{"compound": "cubic ZrBaO3", "space_group": "Pm-3m", "system": "biaxially strained by -0.75% in the (001) plane", "method": "rigid-ion Morse (force field)", "mean atomic volume [A^3/atom]": 14.6, "experiment": "unstrained ZrBaO3 (Pm-3m): volume = 14.73 Å³/atom (diffraction)"}
{"compound": "Gd2SiWO8", "space_group": "I-4", "method": "PBEsol", "mean atomic volume [A^3/atom]": 11.9}